Calculated properties

trigonal TaWS2Se2 [#164] | LDA | volume 19 Å³/atom
trigonal Ga3AlPAs3 [#156] | r2SCAN+D3(BJ) | electron effective mass 0.16 m_e
orthorhombic In2Ga2AlSb5 [#20] | HSE06 | energy relative to the I-4m2 order -2.132 meV/atom
CdGa2Te4 [P-42m] | r2SCAN | density 5.516 g/cm³ | mean distance to the nearest neighbour 2.682 Å | lattice constant a 6.004 Å | lattice constant c 6.366 Å | mean distance from the Cd site to its 4 nearest neighbours 2.818 Å [experimental value: CdGa2Te4 (defect chalcopyrite, I-4): density 5.77 g/cm³]
monoclinic Sc4SiS4 [#9] | r2SCAN | formation energy -1.6 eV/atom
CrIrTe [Cmcm] | rVV10 (remark: without LO-TO splitting) | highest zone-center phonon 317 cm-1
monoclinic Bi2SO5 [#8], at 5 GPa | HSE06 | lattice constant a 5.799 Å | lattice constant b 5.751 Å | lattice constant c 6.849 Å | density 8.239 g/cm³ | mean distance to the nearest neighbour 1.847 Å
monoclinic CdN3 [#14], at 12 GPa | HSE06+D3 | volume 12 Å³/atom
TiAl7 [Fm-3m] | WC | density of states within about 0.2 eV of the Fermi level 0.651 states/eV per atom
orthorhombic MoRuCoAl [#47] | HSE06 | volume 14 Å³/atom
pyrochlore Y2Zr2O7 | AM05 | computed band gap 2.9 eV
orthorhombic In2Ga3As5 [#44] | LAK | electron effective mass 0.03 m_e
orthorhombic In3Al2N3Sb2 [#44] | PBEsol | reflectance at 589 nm 28.57 % | refractive index at 589 nm 3.184 | extinction coefficient at 589 nm 0.570 | refractive index at 193 nm 1.436 | extinction coefficient at 193 nm 1.830
tetragonal U2N2Te [#139], applied [100]–[001] shear of +3.6% | PBEsol | mean distance to the nearest neighbour 2.436 Å | shortest distance from U to its first shell of neighbours 2.226 Å | longest distance from U to its first shell of neighbours 2.233 Å
triclinic C8H12O4 [#2], at 4 GPa | HSE06+D3(BJ) | volume 7 Å³/atom [experimental value: C8H12O4 (P-1) at ambient pressure: volume 8.83 Å³/atom (296 K, diffraction)]
trigonal ZrVSnSe6 [#156] | HSE12 | largest spin moment on one atom 1.476 μB